First-principles data

Compound & Space group & System & Method & Remark & Result & experiment \\
\hline
Fe$_2$Sr$_2$O$_5$ & P4/mmm, No. 123 & spin-unpolarized & r2SCAN meta-GGA & doubtful: it includes the strain energy of another functional's geometry & relative energy vs. the run started from ferromagnetic order 1856 meV per Fe atom & - \\
Mo$_2$WTaSe$_8$ & Cm, No. 8 & - & GFN1-xTB (tight binding) & without LO-TO splitting & highest-frequency Γ mode without LO–TO splitting 298 cm-1 & - \\
ordered Mo$_{0.5}$W$_{0.5}$S$_2$ & P$\bar{6}$m2, No. 187 & - & GLLB-SC & doubtful & m$_e$* 0.62 m_0 & - \\
ordered Ni$_2$Ge$_{0.5}$Si$_{0.5}$ & P$\bar{6}$m2, No. 187 & at 5 GPa & DFT (PBE) & - & density of states N(E) averaged over approximately E$_F$ ± 0.2 eV 0.562 states/eV per atom & - \\
Ni$_2$Pt$_3$Co$_2$Mn & P4mm, No. 99 & - & DFT (PBEsol) & - & total magnetic moment per atom 0.80 Bohr magnetons per atom & - \\
Ir$_6$WNb & P$\bar{6}$m2, No. 187 & +2% strain applied along the [0001] axis & CHGNet 0.3.0 (machine-learned potential) & - & energy difference ΔE with respect to the unstrained lattice 2.748 meV per atom; uniaxial tensile stress (negative in compression) 2.874 GPa & - \\
filled skutterudite EuP12Ru4 & - & - & PBE+U & - & a-axis length 8.099 Å & a = 8.041 Å (X-ray diffraction) \\
HgSnSb2Te5 & P3m1 & on the lattice of HgGeSb2Te5 & r²SCAN+rVV10 & - & computed energy band gap 0.00 eV & - \\
YLu$_2$ & R$\bar{3}$m, No. 166 & - & RPBE & - & density of states N(E) averaged over approximately E$_F$ ± 0.2 eV 1.480 states/eV per atom; Fermi velocity averaged over the Fermi surface 2.655 10⁵ m/s & - \\
ordered Mg$_{0.5}$Zn$_{0.5}$O & P3m1, No. 156 & - & r²SCAN+D4 & doubtful: it includes the strain energy of another functional's geometry & energy difference ΔE with respect to the Cm phase 2.01 meV per atom & - \\
h-ScN & P63/mmc & - & DFT (PBEsol) & - & G$_H$ 70.82 GPa; E$_{Hill}$ 186.8 GPa; Hill-averaged Poisson ratio 0.319 & - \\
ordered Mg$_{0.375}$Cd$_{0.25}$Zn$_{0.375}$S & Cmm2, No. 35 & in the Mg$_3$Cd$_2$Zn$_3$Se$_8$ lattice & PBE0@PBE & - & computed energy band gap 3.36 eV & - \\
MnFe2Co4Ni5 & Pmm2 & - & DFT (PBE) & - & V/N 11.2 A^3/atom & - \\
ordered Hf$_{0.75}$Zr$_{0.25}$O$_2$ & P$\bar{4}$2m, No. 111 & -1.2% (001) biaxial strain & DFT (PBEsol) & - & V/N 10.7 A^3/atom & - \\
Nb$_2$TaZrN$_4$ & Pmm2, No. 25 & - & r2SCAN meta-GGA & - & density of states N(E) averaged over approximately E$_F$ ± 0.2 eV 0.334 states/eV per atom & - \\
AgCo & P$\bar{6}$m2, No. 187 & - & DFT (PBE) & - & density of states N(E) averaged over approximately E$_F$ ± 0.2 eV 0.983 states/eV per atom; Fermi velocity averaged over the Fermi surface 3.472 10⁵ m/s; spin polarization near E$_F$ -69.45 %; maximum site-projected spin moment 1.787 μB & - \\